NaInSnTeSe₆ in C2, #5 by r²SCAN+rVV10 => elastic shear modulus 17 GPa, modulus of elasticity 41 GPa
KTl3F4 in P4/nmm by DD-RSH-CAM with spin-orbit coupling => theoretical bandgap 4.8 eV
KYS₂ in R-3m, #166 by r²SCAN+rVV10 => theoretical bandgap 2.7 eV; vs lab value: KYS2 (R-3m): band gap = 4.01 eV (doped, band edge in photoluminescence excitation)
SiTe₄O₄F₂₀ in I-4, #82, scheme: MBD, parts: molecules by HSE06 without dispersion (on r²SCAN+rVV10's structures) => dispersion-uncorrected HSE06 lattice energy -38.2 kJ/mol
AgCuReCl₆ in R-3, #148, (0001) slab by the study of adsorption in HSE06+D4 (starting from r²SCAN+rVV10's structures) => CO adsorption energy (HSE06+D4) -0.56 eV
Zn₅I₂O₁₂ in R-3, #148 by HSE06 => theoretical bandgap 3.3 eV
Cs12Ag5BiAuTa5Te20Se4 in F222 by r²SCAN => E_form -0.8 eV/atom
Pd2CuAg in R-3m by r²SCAN => elastic shear modulus 53 GPa, modulus of elasticity 143 GPa